Computed values

C5H3I2N [Fmm2] (at 3 GPa) was studied in AK13, where its hole effective mass m_h* harmonically averaged over directions equals 1.020 m_e.
Within DFT (PBEsol), Sc2Co2Al [Immm] is found to have an elastic-constant Debye temperature T_D of 386.1 K.
Within DFT (PBEsol), V5RuGe2 [P-4m2] (-2.4% uniaxial strain parallel to [100]) is found to have a density of electronic states g(E) within roughly 0.2 eV on either side of the Fermi level of 0.549 states/eV per atom, an energy difference ΔE with respect to the unstrained lattice of 8.240 meV/atom and a uniaxial normal stress (compression negative) of -8.614 GPa.
VTiTaGe3 [Imm2] (under an applied pressure of 15 GPa) was studied in DFT (r2SCAN), where its mean atomic volume equals 15.5 Å³/atom.
CO2 (carbon dioxide) [P4_2/mnm] was studied in vdW-DF-cx, where its mean atomic volume equals 15.9 Å³/atom. As measured, CO2 (Pa-3) has a volume of 14.82 Å³/atom (150 K, diffraction).
SrNiCuZn [R3m] was studied in MACE-MPA-0 (machine-learned potential), where its lowest optical phonon frequency at Γ (imaginary shown as negative) equals 62.11 1/cm.
OsO2F4 [P6_1] (under biaxial strain of +0.5% in the (0001) plane) was studied in rVV10, where its mean atomic volume equals 13.6 Å³/atom.
Within hybrid DFT (HSE06), Y4Pt3Ga [Pmm2] (under biaxial strain of +1% in the (001) plane) is found to have a computed energy gap of 0.00 eV.
ScBN2 [P3m1] was studied in G0W0+BSE, where its n(589 nm) with excitonic effects equals 2.757.
Within hybrid DFT (HSE06), SrB2F8 [P-3m1] is found to have a computed energy gap of 10.27 eV.
Ba2LaIrO6 [C2/m] (+1% biaxial strain in the (001) plane) was studied in hybrid DFT (HSE06), where its total magnetic moment per atom equals 0.20 μB per atom.
Within MS-B86bl, CrMn2Pt [Fm-3m] (remark: doubtful) is found to have a computed energy gap of 0.00 eV.
Within DFT (PBEsol), Ta4PdCu [P4/mmm] is found to have a lowest optical phonon frequency at Γ (imaginary shown as negative) of 54.04 1/cm.
C6Al2Cl10N2S4 [P-1] (under an applied pressure of 0.5 GPa) was studied in r2SCAN+D3(BJ), where its mean atomic volume equals 21.1 Å³/atom. In experiments on C6Al2Cl10N2S4 (P-1) at ambient pressure, the volume is 22.63 Å³/atom (293 K, diffraction).
Within WC, ordered Rb0.5Li1.5S [C2/m] (remark: doubtful: it includes the strain energy of another functional's geometry) is found to have an enthalpy of formation of -1.25 eV/atom.
RuCo2Ni2Si10 [R3m] was studied in DFT (r2SCAN), where its length of lattice vector a equals 3.775 Å, its cell length c equals 47.80 Å, its crystal density equals 5.211 g/cc, its mean nearest-neighbour distance equals 2.296 Å, its shortest center-to-vertex distance in the Ru coordination polyhedron equals 2.378 Å and its longest Ru–neighbour distance in the first coordination sphere equals 2.568 Å.
Within DFT (r2SCAN), W2Pt2AlCu [P2_1/m] is found to have a length of lattice vector a of 5.460 Å, a lattice parameter b of 2.747 Å, a cell length c of 11.75 Å, a crystal density of 15.99 g/cc, a mean nearest-neighbour distance of 2.641 Å and a β angle of the conventional unit cell of 90.65 °.
Mg2BeCd3Te6 [P3m1] was studied in TASK, where its conduction-band effective mass equals 0.21 m_e.
Within DFT (LDA), Cu2CdSnSe4 (copper cadmium tin selenide) [Pmm2] ([001]–[010] shear strain: +4.5%) is found to have a density of electronic states g(E) within roughly 0.2 eV on either side of the Fermi level of 0.105 states/eV per atom, an energy difference ΔE with respect to the unstrained lattice of 3.790 meV/atom and a τ of 1.121 GPa.
Within DFT (PBEsol), PdCuSn6 [R-3] is found to have an enthalpy of formation of -0.10 eV/atom.
VCrPt14 [Imm2] was studied in SevenNet-0 (machine-learned potential), where its Hill-averaged shear modulus G_H equals 46.59 GPa, its isotropic Young's modulus in the Voigt–Reuss–Hill (VRH) scheme equals 131.6 GPa, its Voigt-Reuss-Hill Poisson ratio ν_VRH equals 0.412, its longitudinal sound velocity v_l (polycrystalline) equals 4.031 km/s, its transverse acoustic velocity v_T in polycrystalline form equals 1.558 km/s and its elastic-constant Debye temperature T_D equals 211.8 K.
Within MS-PBEl, In2GaAs3 [Immm] is found to have a density of electronic states g(E) within roughly 0.2 eV on either side of the Fermi level of 0.549 states/eV per atom.
Within r2SCAN+rVV10, WO2 (tungsten dioxide) [Fm-3m] (remark: doubtful: it includes the strain energy of another functional's geometry) is found to have an E − E(R3m) of 484.9 meV/atom.
In2CoNiSn2 [R3m] (under biaxial strain of +0.8% in the (11-20) plane) was studied in r2SCAN-L, where its density of electronic states g(E) within roughly 0.2 eV on either side of the Fermi level equals 0.582 states/eV per atom.
AgCd2AlSe4 [Cm] was studied in hybrid DFT (HSE06), where its computed energy gap equals 1.23 eV.
Within DFT (r2SCAN), Ta4W2Mo3 [P-3m1] is found to have a density of electronic states g(E) within roughly 0.2 eV on either side of the Fermi level of 0.604 states/eV per atom.
BaAl2ZrO6 [P2_1/c] (under biaxial strain of -1.2% in the (001) plane) was studied in DFT (r2SCAN), where its hole effective mass m_h* harmonically averaged over directions equals 1.489 m_e, its energy difference ΔE with respect to the unstrained lattice equals 2.506 meV/atom and its mean in-plane normal stress in the tension-positive convention equals -2.295 GPa.
ZrTiAs2Se2 [C2/m] was studied in MS-B86bl, where its density of electronic states g(E) within roughly 0.4 eV on either side of the Fermi level equals 0.215 states/eV per atom.
C2H6Se6 [P2_1/c] was studied in vdW-DF3-opt2 (remark: doubtful), where its hole effective mass m_h* harmonically averaged over directions equals 3.767 m_e.
Within DFT (PBEsol), K2NaSnOF5 [I4mm] is found to have a computed minimum direct band gap of 2.748 eV.
Ni4BiSn2Sb [I4/mmm] was studied in PET-OMat-S (machine-learned potential), where its enthalpy of formation equals 0.10 eV/atom.
TaMoCo5Ni [P4/mmm] was studied in r2SCAN+rVV10, where its density of electronic states g(E) within roughly 0.2 eV on either side of the Fermi level equals 0.364 states/eV per atom, its spin polarisation of the electronic states near the Fermi level equals -44.71 % and its maximum atom-resolved spin moment equals 0.600 μ_B.